Calculated properties

RbNaTe (space group #194) | HSE06+D3 | formation energy -1.14 eV/atom
Na2CaGe2O6 (space group R-3) | a learned potential, harmonic, on a structure that the potential relaxed and DFT didn't | lowest optical phonon at Γ (negative if imaginary) by a learned potential 23 cm⁻¹ | highest phonon at Γ without the LO shift by a learned potential 970 cm⁻¹ | lowest phonon among the waves that double the cell (negative if imaginary) by a learned potential -59 cm⁻¹ | most imaginary phonon (negative, or 0 if there is none) by a learned potential -59 cm⁻¹
CHPO (space group #31) | r²SCAN | volume 9.1 Å³/atom
La4AuSbO4 (space group #123) | r²SCAN | formation energy -2.87 eV/atom
CsK2BiF6 (space group Cmmm) | HSE | formation energy -2.64 eV/atom
LiSc2Be6P6 (space group P-31m) | r²SCAN | phonon-limited resistivity at 300 K 26.8 μΩ cm
chalcopyrite CdSnP2 (space group I-42d) | r²SCAN | density-of-states mass of the electrons 0.08 mₑ | electron mass in the lightest direction 0.08 mₑ | electron mass in the heaviest direction 0.08 mₑ | electrons' distance to the next band at their edge 1.01 eV | density-of-states mass of the holes 0.48 mₑ | hole mass in the lightest direction 0.32 mₑ; vs measured: electron mass = 0.035 m_e (density-of-states)
protoenstatite (MgSiO3) | r²SCAN (remark: without LO-TO splitting) | highest zone-center phonon frequency 1158 cm-1; vs measured: MgSiO3 (R-3): highest zone-centre phonon = 802 cm⁻¹ (powder, 293 K, Raman spectroscopy)
K2Ba2Pt (space group #156) | r2SCAN+rVV10 | share of sunlight that a flat surface absorbs 47 %
SbSI (space group #156) | r2SCAN+rVV10 with independent particles and r2SCAN+rVV10's gap, where absorption reaches 1 per μm | photon energy at which absorption reaches 1 per μm 1.70 eV
Hg2GeO4 (space group #70) | HSE | calculated least direct gap 2.55 eV
Sr(HF2)F (space group #129), start: r²SCAN | GW (G0W0 from r2SCAN) | calculated band gap 11.67 eV